Ti3Ir2Ge3 (titanium iridium germanide) [P-62m] by MACE-MPA-0 (machine-learned potential) → V/N 16.0 Å3/atom
V2CdCl6 (vanadium cadmium chloride) [C2/m] by r2SCAN+rVV10 (remark: not the ground state) → V/N 22.7 Å3/atom
Sr2OsRhO6 (strontium osmium rhodium oxide) [R-3] by LAK → V/N 12.8 Å3/atom
praseodymium oxytelluride (Pr2O2Te) [I4/mmm] by PET-OMat-S (machine-learned potential) → V/N 22.0 Å3/atom [lab value: volume = 21.16 Å³/atom (diffraction)]
BaSrO4 [Pmmm] by SevenNet-l3i5 (machine-learned potential) → V/N 17.3 Å3/atom
Pd4Au3In2 [C2/m] by PBEsol → V/N 16.4 Å3/atom
Ba-Zn-Al compound BaZn2Al [R-3m] by r²SCAN → V/N 25.1 Å3/atom
Ga8N2As3PSb2 [C2] by r²SCAN → V/N 20.1 Å3/atom
Ni-Au-Ag compound NiAu4Ag [P4/mmm] by PBEsol → V/N 15.8 Å3/atom
Ni-Au-Sn-Pb compound Ni6Au2Sn9Pb3 [Pm] by PBEsol → V/N 20.2 Å3/atom
TaNbZn6 [Pmm2] by r²SCAN → V/N 15.5 Å3/atom
Hf2TaSe6 (hafnium tantalum selenide) [R-3] by rVV10 → V/N 24.6 Å3/atom